First-principles data

| Crystal | Symmetry | Case | Theory | Remark | Mean atomic volume [Å^3/atom] | measured |
|---|---|---|---|---|---|---|
| BaSrTi2O6 | Pmm2 | at 9 GPa | DFT (PBEsol) | - | 12 | - |
| Chevrel-phase LiMo6Se8 | R-3, No. 148 | +2% uniaxial strain parallel to [1-100] | DFT (PBEsol) | - | 20 | - |
| tetragonal SnCdSeTe | P4/mmm, No. 123 | - | DFT (PBE) | - | 29 | - |
| rhombohedral BiFeO3 | R3c, No. 161 | - | DFT (PBEsol) | not the ground state | 11 | volume 12.48 Å³/atom (diffraction) |
| wurtzite InP | - | -2% isotropic strain within the (11-20) plane | DFT (PBEsol) | - | 25 | unstrained InP (F-43m): volume 25.03 Å³/atom (diffraction) |
| rhombohedral Zr2RuNiSi2 | R-3m, No. 166 | - | DFT (LDA) | - | 17 | - |
| trigonal CdAl2CGe | P3m1, No. 156 | - | DFT (PBE) | - | 19 | - |
| hexagonal LuLaRu6Si4 | P6/mmm, No. 191 | -1% isotropic strain within the (0001) plane | DFT (r2SCAN) | - | 16 | - |